Calculated properties

Cs2YbCl4 [I4/mmm], (001) surface | r2SCAN+rVV10 | ionization potential 1.53 eV
SnMe2(NMe2)(NEt2), 200 °C | B3LYP-D3(BJ) saddle energies with OrbMol vibrations in transition-state theory | log₁₀ of the selectivity S for oxide 8.14
(10-11) AuBaSi surface [P63/mmc, #194] | DFT (PBE) | E_vac − EF 3.05 eV
Y2NiCu [Pm-3m], (111) surface, no spin | DFT (r2SCAN) | E_surf 1.27 J/m2
tetragonal PbTiO3 [P4mm] | hybrid DFT (HSE06) | calculated band-gap energy 2.95 eV
InAlS3 [P63mc] | hybrid DFT (HSE06) | formation energy from the elements -0.91 eV per atom
La2AsO2 [Cmce] | DFT (r2SCAN) | mean atomic volume 22.5 A^3/atom
Y5Pd2Sb [I4/mcm] | DFT (r2SCAN) | ρ 6.28 g/cm³ | energy above the convex hull of competing phases 4 meV/atom | atomisation energy per atom 4.75 eV per atom | DOS at the Fermi level 0.63 per eV per atom
MgZnSeTe on Ga2In2PAs3 at +0% strain, cation first | Our DFT code (PBE) (remark: positive if it keeps its carrier in the second material) | ΔEv 0.852 eV | conduction band discontinuity 0.282 eV
(1 0 1) GaLiN4Si2 surface [I-4, #82] | DFT (r2SCAN) (remark: may be polar) | E_surf 2.50 J/m2
GaO3Tm [P63cm, #185] | DFT (r2SCAN) (remark: 4f moments left out) | total magnetic moment per atom 0.00 μ_B/atom
CoSn-type PtTl, compare: structure | DFT (PBEsol) | PBEsol equilibrium volume 21.42 A^3/atom | E_f (PBEsol) -0.114 eV per atom
sodium hydride (NaH) [P63/mmc, #194] | DFT (r2SCAN) | mean atomic volume 16.3 A^3/atom; vs measured: NaH (Fm-3m): volume 14.53 Å³/atom (diffraction)
Pb2(SO3)(SO4) [Pm] | G0W0 from r2SCAN (with r2SCAN's spin-orbit coupling added) | calculated minimum direct band gap (G0W0+SOC) 5.43 eV | calculated minimum direct gap minus fundamental gap from G0W0 with spin-orbit coupling 0.05 eV
GdMnSi [P4/nmm] | r2SCAN, with faces that a learned potential relaxed and DFT didn't | 5 nm particle formation energy from slabs optimized with a machine learning potential rather than DFT -0.422 eV per atom
Al3InAs4 (thickness 1.4 µm, doping 3e16 cm⁻³) | DFT (PBEsol) | ΔEf relative to the binaries 8.6 meV/atom
ClCu2P2 [P21/c, #14] | hybrid DFT (HSE06) | calculated lowest direct bandgap 2.16 eV
SiC (4H polytype, thickness 10 µm, dopant density 1E+16 cm-3) | Quantum ESPRESSO (PBE) (remark: an upper limit) | log10 tunnel current at BV -20 A/cm²
W2P3 [C2/m] | DFT (r2SCAN) | formation energy from the elements -0.40 eV per atom
IrPtBe2 [Fm-3m], (100) surface | DFT (PBE) | E_surf 2.48 J/m2
Ga2Pt5Zr [I4/mmm, #139] | DFT (r2SCAN) | total magnetic moment per atom 0.00 μ_B/atom
HfO2: monoclinic HfO2 with 1 Si and 2 H added, and 1 Hf and 1 O removed, in charge state −2, structure add84e | Our DFT code (PBEsol) | energy relative to the initial configuration -2.53 eV
AuHf2 [I4/mmm, #139] | r2SCAN+rVV10 | formation energy from the elements -0.46 eV per atom
As4KrO6Xe [P1, #1] | vdW-DF3-opt2 | formation energy from the elements -1.09 eV per atom